First-principles data

RbCeSe2(11-20) surface (R-3m, #166), 4.3 Å thin film
functional: GGA-PBEsol
largest on-site spin moment: 0.965 μ_B

TiPd4Au3 (I4/mmm)
functional: HSE03
DOS within ~0.4 eV of EF: 0.411 states/eV per atom

CaTiF6 (C2/m, #12), substitutional Y impurity at the Ca site (Y_Ca), 1 in every 4 substituted
functional: PBEsol+DMFT
remark: doubtful: the run may have ended in a false, metastable or unconverged electronic or spin state
maximum PM-phase persistent d-shell moment: 0.000 μ_B
maximum equal-time d-shell moment: 0.896 μ_B

Hf3ZrS7Te (P3m1, #156), substitutional Ta impurity at the Zr site (Ta_Zr), 1 in every 4 substituted
functional: HSE06+D3(BJ)
substitutional energy: 1.92 eV

SrPbHf2O6 (Imm2, #44), neutral O vacancy (V_O) (site 1 of 3), 30 atoms per supercell
functional: GGA-PBEsol
calculated largest gap near EF: 1.685 eV
calculated E_LUMO − E_HOMO: 0.765 eV

Au5In2(001) surface (C2/c, #15), 15.0 Å thin film
functional: r²SCAN
DOS within ~0.2 eV of EF: 0.315 states/eV per atom

Al4PAs2Sb(100) surface (I-42m, #121), 11.5 Å thin film
functional: MACE-MPA-0 (machine-learned potential)
γ_surf: 0.93 J m-2

PtNi3 (Cmmm, #65), neutral Ni vacancy (V_Ni) (site 2 of 3), 32-atom supercell, Ni-rich conditions
functional: r²SCAN
defect formation enthalpy ΔHf: 1.33 eV

Nb2VCr21 (C2/m, #12)
functional: r²SCAN
remark: doubtful: the reference from which the result counts may be unsound
ΔHf: 0.27 eV atom⁻¹

In2GaAs2Sb (P-3m1, #164), substitutional Al impurity at the Ga site (Al_Ga), 1 in every 4 substituted
functional: r²SCAN
substitutional energy: -0.40 eV

PtAgCuAl3 (Pmm2), neutral Al-on-Cu antisite, 24-atom cell, from the pure elements
functional: r²SCAN
defect formation enthalpy ΔHf: 0.30 eV

Sc2Ni2In(100) surface (P4/mbm, #127), 10.6 Å thin film
functional: r²SCAN
work function Φ: 3.27 eV

Co6ZrSi4 (P-6m2, #187), neutral Co vacancy (V_Co) (12-fold site), 33 atoms per supercell
functional: r²SCAN
DOS within ~0.4 eV of EF: 0.593 states/eV per atom

Pb3Sn2SeTe4(110) surface (I4/mmm, #139), 12.6 Å thin film
functional: r²SCAN
electron affinity (EA): 3.56 eV

Sc4ZrAg (P4/mmm), (110) surface, 9.0 Å film
functional: SG4
remark: doubtful: it includes the strain energy of another functional's geometry
γ_surf: 1.27 J m-2

Hf2SnS4Se2 (Cm)
functional: rev-vdW-DF2
ΔHf: -1.18 eV atom⁻¹

BeZn3Te4 (P3m1, #156), substitutional Al impurity at the Be site (Al_Be), 1 in every 4 substituted
functional: HSE
calculated largest gap near EF: 1.390 eV
calculated E_LUMO − E_HOMO: 0.000 eV

Cu8GaAl2 (P-1, #2), substitutional Ni impurity at the Cu site (Ni_Cu) (site 3 of 4), 1 in every 24 substituted
functional: HSE
DOS within ~0.4 eV of EF: 0.216 states/eV per atom

ScTi3(001) surface (Pmmn, #59), 15.7 Å thin film
functional: PET-OMat-S (machine-learned potential)
γ_surf: 1.35 J m-2

Na2Tl3Br5, slab cut parallel to the (100) plane, film thickness ~13 Å, plane indexed on the ordered lattice, Ag replacing the outermost Tl atoms
functional: HSE
VBM depth below vacuum: 7.18 eV

AuInBi (P3m1), Sn substituting for In (site 1 of 3), 1 in 12
functional: HSE
DOS within ~0.4 eV of EF: 0.343 states/eV per atom

Ta3Zn2N(001) surface (P4132, #213), 5.2 Å thin film
functional: r2SCAN+rVV10
electron affinity (EA): 3.93 eV

β-ZnP2, substitutional Pb impurity at the P site (Pb_P) (site 3 of 4), 1 in every 16 substituted
functional: HSE
calculated largest gap near EF: 0.590 eV
calculated E_LUMO − E_HOMO: 0.000 eV
experimental value: undoped ZnP2 (beta, monoclinic, P21/c): band gap 1.6 eV (exciton optical spectroscopy)

Zr3Ti2Ir3 (P63/mcm, #193), neutral antisite Ti on the Ir sublattice (Ti_Ir), pure-element reservoirs, 32-atom supercell
functional: HSE
remark: doubtful: it includes the strain energy of another functional's geometry
defect formation enthalpy ΔHf: 3.36 eV